| Compound | Space group | experiment | Theory | Remark | Result |
|---|---|---|---|---|---|
| Ti7Ge | C2/m | - | r2SCAN meta-GGA | - | cell volume per atom 17.0 Å³ per atom |
| BaAu3GaS4 | Pc | - | r2SCAN meta-GGA | - | cell volume per atom 25.4 Å³ per atom |
| Zn2BeN2 | P63/mmc | - | r2SCAN meta-GGA | - | crystal density 5.58 g cm⁻³; decomposition energy (negative if stable) 102 meV/atom; energy of cohesion 3.59 eV atom⁻¹ |
| BaY3InSi2 | Pmc21 | - | DFT (PBEsol) | - | ΔEf -0.68 eV atom⁻¹ |
| Li₃Te₂ | C2/m | - | r2SCAN meta-GGA | - | crystal density 3.58 g cm⁻³; decomposition energy (negative if stable) 67 meV/atom; energy of cohesion 2.86 eV atom⁻¹ |
| ramsdellite-type titanium dioxide | - | TiO2 (rutile, P42/mnm): formation enthalpy = -225 kcal/mol (298 K) | r2SCAN meta-GGA | - | ΔEf -3.27 eV atom⁻¹ |
| Cr₂Ge₃O₉ | C2/c | - | r2SCAN meta-GGA | - | G-modulus 131 GPa; Young's modulus E 330 GPa |
| Ir3In3B | P-62m | - | r2SCAN+rVV10 | - | G-modulus 85 GPa; Young's modulus E 221 GPa |
| Mn₃ZrS₅ | Cmcm | - | r2SCAN+rVV10 | - | site magnetic moment (max.) 4.21 μB; spontaneous magnetization 0.00 T; energetic preference for ferromagnetism over the lowest-lying alternative ordering -82 meV per magnetic atom |
| CrIr | P4/mmm | - | r2SCAN meta-GGA | - | total magnetic moment per atom 0.00 μB/atom |
| CaPd₂O₂(SeO₄) | P2₁/m | - | r2SCAN meta-GGA | - | crystal density 5.08 g cm⁻³; decomposition energy (negative if stable) 127 meV/atom; energy of cohesion 4.18 eV atom⁻¹ |
| CoBTe₃ | C2/m | - | r2SCAN+rVV10 | - | cell volume per atom 22.1 Å³ per atom |
| Mo₅O₁₄Cl₂ | Cm | - | r2SCAN+rVV10 | - | theoretical minimum direct band gap 2.00 eV |
| CoNi₈ | I4/mmm | - | r2SCAN meta-GGA | - | crystal density 9.27 g cm⁻³; decomposition energy (negative if stable) -1 meV/atom; energy of cohesion 4.67 eV atom⁻¹; density of states at the Fermi energy 0.82 per eV per atom |
| RuBi2 | Pnnm | - | r2SCAN+rVV10 | - | ΔEf 0.06 eV atom⁻¹ |
| YPtTiTe₅ | P1̄ | - | r2SCAN+rVV10 | - | cell volume per atom 29.4 Å³ per atom |
| BiIrO₃ | C2/c | - | r2SCAN+rVV10 | the magnetic order is undecided | site magnetic moment (max.) 0.17 μB; spontaneous magnetization 0.01 T; magnitude of the spin polarization at the Fermi level 2 % |
| AlTiNS2 | C2/m | - | r2SCAN+rVV10 | - | theoretical E_gap 0.89 eV |
| rock salt tin antimonide | - | volume = 28.79 Å³/atom (diffraction) | r2SCAN+rVV10 | - | cell volume per atom 28.4 Å³ per atom |
| VPdGe2 | P21/m | - | r2SCAN meta-GGA | - | site magnetic moment (max.) 1.60 μB; spontaneous magnetization 0.00 T; magnitude of the spin polarization at the Fermi level 0.00 %; energetic preference for ferromagnetism over the lowest-lying alternative ordering -116 meV per magnetic atom |
| Nb₄MnC₄ | I4/m | - | r2SCAN meta-GGA | - | total magnetic moment per atom 0.00 μB/atom |
| MnAlO₂(BO₃) | Cmc2₁ | - | r2SCAN+U | the magnetic order is undecided | total magnetic moment per atom 0.38 μB/atom |
| Sr2IrSiSe6 | P21 | - | r2SCAN meta-GGA | - | cell volume per atom 27.4 Å³ per atom |
| LiLaTc2O6 | R3 | - | r2SCAN meta-GGA | - | cell volume per atom 11.7 Å³ per atom |
| dipotassium oxide | P6₃/mmc | - | r2SCAN meta-GGA | - | total magnetic moment per atom 0.00 μB/atom |
| SrMg2O3 | Cmc21 | - | r2SCAN meta-GGA | - | crystal density 3.57 g cm⁻³; decomposition energy (negative if stable) 123 meV/atom; energy of cohesion 5.14 eV atom⁻¹ |
| Ni2Ga2O5 | C2 | - | r2SCAN+U | - | ΔEf -1.76 eV atom⁻¹ |
| V₂MoO₇ | P2₁ | - | r2SCAN+U+rVV10 | the magnetic order is undecided | total magnetic moment per atom 0.20 μB/atom |
| Mo2O5 | C2/c | - | r2SCAN+U | - | site magnetic moment (max.) 1.51 μB; spontaneous magnetization 0.00 T; energetic preference for ferromagnetism over the lowest-lying alternative ordering -1 meV per magnetic atom |
| zirconium dioxide | C2/m | ZrO2 (monoclinic, P21/c): smallest direct gap = 5.3 eV (electron energy loss spectroscopy); ZrO2 (phase not stated): band gap = 6.0 eV (298 K) | HSE06 hybrid DFT | - | theoretical minimum direct band gap 6.25 eV; theoretical band gap including spin-orbit coupling 6.08 eV |
| TiVO₄ | C2/m | - | r2SCAN+U | - | ΔEf -2.86 eV atom⁻¹ |
| ScTa₃N₆ | Pmn2₁ | - | r2SCAN meta-GGA | - | total magnetic moment per atom 0.00 μB/atom |